First-principles data

crystal & symmetry & system & experimental value & method & volume [Å³ per atom] \\
\hline
Rh2Sr & Fd-3m & - & - & DFT-PBEsol & 18.5 \\
In2Ir & Fddd & (010)-plane biaxial strain: -0.8% & - & DFT-PBE & 20.4 \\
LiNbO3-type TaLiO3 & - & (11-20)-plane biaxial strain: -1.2% & unstrained TaLiO3 (R3c): volume 10.57 Å³/atom (293 K, diffraction) & PET-OMAD-S+D3(BJ) (machine-learned potential) & 10.1 \\
CuZr & P-6m2 & - & - & DFT (r2SCAN) & 17.9 \\